ZrCoNiZn (F-43m) by DFT-r2SCAN -> density of electronic states g(E) within roughly 0.2 eV on either side of the Fermi level 0.814 states/eV per atom, ⟨v<sub>F</sub>⟩ 3.129 10⁵ m/s
Zn<sub>2</sub>HgMg<sub>2</sub>Se<sub>5</sub> (I-4m2), (100)-oriented surface, 8.3 Å film by PET-MAD-S 1.6 (machine-learned potential) -> surface energy 0.42 J m-2
AlCu<sub>6</sub>Co (R-3m), (11-20)-oriented surface, 8.0 Å film by DFT-PBEsol -> ⟨d<sub>NN</sub>⟩ 2.436 angstrom, slab thickness between the outermost nuclei 6.286 angstrom, minimum nearest-neighbour distance 2.402 angstrom
Sc<sub>3</sub>CAs (Cmcm) by r2SCAN+SOC -> density of electronic states g(E) within roughly 0.4 eV on either side of the Fermi level 0.664 states/eV per atom
Sn<sub>8</sub>AgAu<sub>4</sub>Pd<sub>3</sub> (P-3m1), tin-site antimony (Sb<sub>Sn</sub>) (site 4 of 4), 1 in 24 by DFT-r2SCAN -> cell length a 4.218 angstrom, lattice parameter c 22.59 angstrom, average distance from the impurity site to the 6 nearest atoms 2.822 angstrom, ΔV<sub>atom</sub>/V<sub>atom</sub> 0.191 %
dicobalt triselenide (Co<sub>2</sub>Se<sub>3</sub>) (R-3c) by DFT-r2SCAN -> calculated band gap 0.00 eV
L12 Co<sub>3</sub>Ta, cobalt-site antimony (Sb<sub>Co</sub>), 1 in 24 by DFT-r2SCAN (remark: doubtful) -> substitutional energy 0.87 eV
Zn<sub>2</sub>MgSrGe<sub>2</sub> (P-3m1) by DFT-HSE06 -> density of electronic states g(E) within roughly 0.2 eV on either side of the Fermi level 0.099 states/eV per atom
Ca3RuO6 (R-3) by PBEsol+DMFT -> maximum dynamically screened moment of a d shell in the paramagnetic state 2.020 Bohr magnetons, largest instantaneous d-shell magnetic moment 2.425 Bohr magnetons
distrontium stannate (Sr<sub>2</sub>SnO<sub>4</sub>) (Cmce), strontium-site silver (Ag<sub>Sr</sub>), 1 in 8 by DFT-PBEsol -> total magnetic moment per cell 1 Bohr magnetons, largest local magnetic moment (spin contribution) 0.306 Bohr magnetons
Zn<sub>3</sub>Zr<sub>4</sub>Hf (P4/mmm), zirconium-site tungsten (W<sub>Zr</sub>) (next to 4 Hf, 4 Zn and 4 Zr), 1 in 16 by DFT-HSE06 -> density of electronic states g(E) within roughly 0.4 eV on either side of the Fermi level 0.611 states/eV per atom
NbGe2 (P6422), (0001) surface, 13.5 Å film by r2SCAN+SOC (remark: doubtful: it includes the strain energy of another functional's geometry) -> surface energy 1.87 J m-2
2H-indium monoarsenide by HSE06+SOC -> calculated widest band gap in the vicinity of the Fermi level 0.441 eV, calculated energy gap between occupied and unoccupied states 0.441 eV; vs expt.: InAs (wurtzite, P63mc): band gap 0.44 eV (nanostructure, 300 K, polarized photocurrent spectroscopy)
InCd<sub>2</sub>CuSe<sub>4</sub> (Cm), (010)-oriented surface, 10.5 Å film by DFT-HSE06 -> electron affinity 4.14 eV
TiW2Mn (F-43m) by DFT-r2SCAN -> lowest optical-branch frequency at the BZ center (negative for an imaginary mode) 189.0 cm⁻¹
silver indium ditelluride (AgInTe<sub>2</sub>) (Pna2<sub>1</sub>), (010)-oriented surface, 4.5 Å film by N12-SX -> calculated band gap 2.48 eV; vs expt.: bulk AgInTe2 (I-42d): band gap 0.96 eV
Ga2Te5 (Cmc21), sheet, 1 layer by HSE12s -> calculated lowest direct bandgap 1.617 eV; vs expt.: Ga2Te5 (I4/m): smallest direct gap 1.36 eV (film, optical absorption corrected for scattering)
GaIrHfCa (F-43m) by DD-PBE0 -> calculated band gap 1.29 eV
Ba3Hf2O7 (I4/mmm), Lu substituting for Hf, 1 in 4 by PBEsol+U (remark: doubtful: the moment doesn't fit the electron count, so bands are partly filled on this k-mesh) -> total magnetic moment per cell 0.571 Bohr magnetons, largest local magnetic moment (spin contribution) 0.138 Bohr magnetons
Li<sub>3</sub>Cs<sub>3</sub>As<sub>2</sub> (R-3m), lithium-site lead (Pb<sub>Li</sub>), 1 in 12 by DFT-PBEsol -> total magnetic moment per cell 1 Bohr magnetons, largest local magnetic moment (spin contribution) 0.105 Bohr magnetons
Cu<sub>5</sub>Ge (C2/m), neutral vacancy on the copper sublattice (V<sub>Cu</sub>) (site 1 of 3), 36-atom cell, Cu-rich by BEEF-vdW (remark: doubtful: it includes the strain energy of another functional's geometry) -> energy of formation 0.55 eV
Cu<sub>2</sub>LaF<sub>6</sub> (C2/m), (110)-oriented surface, 11.1 Å film by WC -> net magnetization 0.11 μB/atom
Ni<sub>5</sub>Co (Cmmm) by SevenNet-0 (machine-learned potential) -> bulk modulus 221 GPa
AgPt<sub>8</sub> (I4/mmm), neutral vacancy on the platinum sublattice (V<sub>Pt</sub>) (next to 10 Pt), 27-atom cell, Pt-rich by r2SCAN+D3(BJ) (remark: doubtful: it includes the strain energy of another functional's geometry) -> energy of formation 1.71 eV